Co3SiGe (P-6m2), 1 + 1 superlattice / GGA-PBEsol / density 7.654 g cm⁻³ / mean nearest-neighbor separation 2.255 Å / lattice constant a 3.845 Å / unit cell dimension c 4.702 Å / mean nearest-neighbour (NN) distance of germanium for a coordination number of 3 2.220 Å / mean nearest-neighbour (NN) distance of silicon for a coordination number of 3 2.396 Å
WMoP2Sb2 (Cm) / r²SCAN / ΔH<sub>f</sub> -0.1 eV/atom
cubic aluminium nitride (F-43m, no. 216) / r²SCAN / V/N 10 Å³ per atom [experiment: AlN (P63mc): volume = 10.43 Å³/atom (diffraction)]
Bi<sub>2</sub>SeTe<sub>2</sub>, two-dimensional structure, parallel bilayer, Te-on-Te stacking / rSCAN / ionization potential 5.4 eV
AlAsBSb (Pc, no. 7), (2,2) superlattice / PET-OMat-S (machine-learned potential) / arithmetic mean of the Voigt and Reuss shear moduli 44.30 GPa / aggregate Young's modulus Y (VRH) 109.3 GPa
GaInS<sub>2</sub>, two-dimensional structure, bilayer, parallel stacking, S above a hollow site / LDA (remark: doubtful) / ionization potential 5.9 eV
PbS<sub>2</sub>Ta (P6<sub>3</sub>/mmc, no. 194) / SCAN (remark: doubtful: it includes the strain energy of another functional's geometry) / ΔH<sub>f</sub> -1.0 eV/atom
AlInP<sub>2</sub> (Pmc2<sub>1</sub>, no. 26) / PBE+D3 / directional harmonic mean hole mass ⟨1/m<sub>h</sub>*⟩⁻¹ 0.313 m₀
HfZrAlAsTe2 (Pmm2), 1 + 1 superlattice / GGA-PBEsol / calculated band gap 0.0 eV
AuInSe<sub>2</sub>, two-dimensional structure, bilayer, one layer rotated by 180°, Au directly above Au / PBE+D3(BJ) (remark: doubtful) / work function Φ 4.5 eV
MnNi3Al2Zn2 (P4mm), 2 + 2 superlattice / r²SCAN (remark: doubtful: it includes the strain energy of another functional's geometry) / ΔH<sub>f</sub> -0.4 eV/atom
orthorhombic nickel monogermanide (Pnma, no. 62) / GGA-PBEsol / DOS near E<sub>F</sub> (about ±0.4 eV) 0.322 states/eV per atom
HfVO4 (I-4m2) / GGA-PBEsol / magnetic moment 0.2 μB per atom
FeRuCo2Ni2 (Pc), 2 + 2 superlattice / GGA-PBE / density 9.380 g cm⁻³ / mean nearest-neighbor separation 2.497 Å / lattice constant a 6.209 Å / unit-cell edge length b 5.072 Å / unit cell dimension c 4.409 Å / β (conventional cell) 90.01 deg
CNTa<sub>2</sub>Ti<sub>2</sub> (Cmmm, no. 65), (1,1) superlattice / LAK / DOS near E<sub>F</sub> (about ±0.4 eV) 0.434 states/eV per atom
AlMnSi (P4/nmm, no. 129) / BLYP / DOS near E<sub>F</sub> (about ±0.4 eV) 0.528 states/eV per atom / spin polarization near the Fermi level -44.76 % / largest local magnetic moment (spin contribution) 1.539 Bohr magnetons
SeTeW, two-dimensional structure / LDA (remark: doubtful) / ionization potential 5.5 eV
Fe<sub>4</sub>Sb<sub>2</sub>SeTe (P-6m2, no. 187), (1,1) superlattice / MACE-MPA-0 (machine-learned potential) / bulk modulus B<sub>0</sub> 73 GPa
CuFeNi<sub>2</sub> (P2/m, no. 10) / GGA-PBE / DOS near E<sub>F</sub> (about ±0.4 eV) 1.022 states/eV per atom / spin polarization near the Fermi level -60.47 % / largest local magnetic moment (spin contribution) 2.753 Bohr magnetons
tantalum(IV) carbide (P-62m, no. 189) / r²SCAN / density 13.17 g cm⁻³ / mean nearest-neighbor separation 2.164 Å / lattice constant a 5.300 Å / unit cell dimension c 3.001 Å / mean nearest-neighbour (NN) distance of carbon for a coordination number of 5 2.190 Å [experiment: TaC (Fm-3m): density = 14.3 g/cm³ (298 K)]
tin antimonide (P6/mmm, no. 191), (4,4) superlattice / GGA-PBEsol / V/N 27 Å³ per atom [experiment: SnSb (Fm-3m): volume = 28.79 Å³/atom (diffraction)]
InN<sub>2</sub>Sc (P3m1, no. 156), (2,2) superlattice / PET-OMAD-S (machine-learned potential) / ΔH<sub>f</sub> -0.9 eV/atom
GaInSeTe, two-dimensional structure, 2L, parallel, top-layer Te over bottom-layer In / PBE+D3(BJ) / calculated lowest direct bandgap 1.085 eV
GeO<sub>8</sub>SiSn<sub>2</sub> (Cmmm, no. 65) / r²SCAN / ΔH<sub>f</sub> -2.0 eV/atom
S<sub>2</sub>Se<sub>2</sub>TaW (P-6m2, no. 187), (2,2) superlattice / rev-vdW-DF2 / elastic stiffness coefficient c<sub>44</sub> 11.74 GPa / Γ-point frequency of the computational cell's topmost phonon branch 387.7 cm^-1
Co<sub>6</sub>NiPd (Pmm2, no. 25), (1,1) superlattice / LDA (remark: doubtful: it includes the strain energy of another functional's geometry) / ΔH<sub>f</sub> 0.1 eV/atom
face-centered cubic cobalt metal / SevenNet-l3i5 (machine-learned potential) / V/N 11 Å³ per atom [experiment: volume = 11.17 Å³/atom (diffraction)]
GeSiW (I4mm, no. 107) / GGA-PBE / DOS near E<sub>F</sub> (about ±0.4 eV) 0.210 states/eV per atom
Sb<sub>2</sub>SnTe<sub>4</sub>, two-dimensional structure, 2L, parallel, top-layer Te over bottom-layer Sb / rVV10 / lattice constant a 4.407 Å / mean nearest-neighbor separation 3.114 Å / distance between the outermost atomic planes 25.67 Å / vertical separation of the two layer centers 14.38 Å
copper(I) gallium oxide (P3m1, no. 156) / MACE-MPA-0 (machine-learned potential) / elastic stiffness coefficient c<sub>44</sub> 8.71 GPa / Γ-point frequency of the computational cell's topmost phonon branch 556.2 cm^-1
L12 Fe<sub>3</sub>Pt / WC / calculated band gap 0.0 eV
HfS<sub>2</sub>Te<sub>2</sub>Zr (Pm, no. 6) / LDA (remark: doubtful: it includes the strain energy of another functional's geometry) / ΔH<sub>f</sub> -1.3 eV/atom